- TiNbCoSi₂ (I4̄m2): DFT (PBEsol) net magnetic moment 0.35 μB/atom
- VCu₂ (Cmcm), lattice fixed to that of VAu₂: rev-vdW-DF2 net magnetic moment 0.00 μB/atom
- CoNi₂ (I4/mmm), +1% (001) biaxial strain: r2SCAN+SOC net magnetic moment 1.07 μB/atom
- CaCoS₂O₈ (C2/m): AM05 net magnetic moment 0.25 μB/atom
- Mn₂Fe₃ (Fmmm), under an applied pressure of 6 GPa: DFT (PBEsol) net magnetic moment 1.54 μB/atom
- CsOsF₆ (R3̄m): PBEsol+SOC net magnetic moment 0.35 μB/atom
- CoRuAg (I4mm): WC net magnetic moment 0.29 μB/atom
- MnIn (P6/mmm), +2% axial strain in the [112̄0] direction: optB86b-vdW net magnetic moment 1.57 μB/atom
- Co₄Ni (Immm): r2SCAN meta-GGA net magnetic moment 1.62 μB/atom
- Ti3Co2Cu (P4/mmm): optPBE-vdW net magnetic moment 0.21 μB/atom
- orthorhombic CuGeO₃, -1% (001) biaxial strain: r2SCAN+rVV10 (remark: not the ground state) net magnetic moment 0.20 μB/atom
- VRuIrGa (F4̄3m): DFT (PBEsol) net magnetic moment 0.24 μB/atom
- AgNi7 (P4/mmm), on the lattice of AgCu7: r2SCAN+rVV10 net magnetic moment 0.64 μB/atom
- MnAl (P4/mmm): r2SCAN meta-GGA net magnetic moment 1.62 μB/atom
- Fe₂Ni₂Al (R3̄m): DFT (PBEsol) net magnetic moment 1.11 μB/atom
- MgNi₂O₃ (C2/m): DD-r2SCANH net magnetic moment 0.00 μB/atom
- CdCoS₂ (P4̄m2): DFT-LDA (remark: not the ground state) net magnetic moment 0.75 μB/atom
- Co2Si (Fm-3m): DFT (PBEsol) (remark: doubtful) net magnetic moment 0.12 μB/atom
- TbAgTe₂ (P4̄2₁m): HSEsol net magnetic moment 0.00 μB/atom
- In₂MnMgF₆ (Fm3̄m): r2SCAN meta-GGA net magnetic moment 0.50 μB/atom
- Au₂CrO₂ (P3̄m1), -1% (0001) biaxial strain: MS-PBEl (remark: doubtful: the k-mesh, or the interpolation on it, may be too coarse) net magnetic moment 0.54 μB/atom
- EuLaZn₃In (P3m1): LDA (VWN) net magnetic moment 1.18 μB/atom
- RhCu2 (Fd-3m): HSE06 hybrid DFT net magnetic moment 0.30 μB/atom
- corundum-type V₂O₃, -3.6% (101̄0) biaxial strain, out-of-plane dimension fixed: DFT-LDA net magnetic moment 0.45 μB/atom
- Heusler Co2MnGa (Fm-3m), +1.6% uniaxial strain along [110]: r2SCAN meta-GGA net magnetic moment 1.10 μB/atom; vs expt.: unstrained Co2MnGa (cubic Heusler, Fm-3m): saturation moment per atom = 1.01 μB
- CoNiCuIn (Pmmm): WC net magnetic moment 0.28 μB/atom
- PbCoCu2O4 (P4/mmm): r2SCAN meta-GGA net magnetic moment 0.28 μB/atom
- NbMnTe₄ (P2/m), lattice fixed to that of IrMnTe₄: DFT-LDA net magnetic moment 0.59 μB/atom
- SrMn₂Sb₂ (I4/mmm), under an applied pressure of 0.5 GPa: r2SCAN+rVV10 net magnetic moment 0.00 μB/atom
- Ba₂ScFeO₆ (Fm3̄m): r2SCAN-L (remark: not the ground state) net magnetic moment 0.30 μB/atom
- MnPtCu₂ (I4/mmm), +4.5% axial strain in the [110] direction: DFT (PBEsol) net magnetic moment 1.02 μB/atom
- D019 Fe₃Sn (P6₃/mmc), -0.5% axial strain in the [11̄00] direction: HSE06 hybrid DFT net magnetic moment 2.16 μB/atom; vs expt.: unstrained Fe3Sn (P63/mmc): saturation moment per atom = 1.7 μB (single crystal, 2 K, SQUID magnetometry)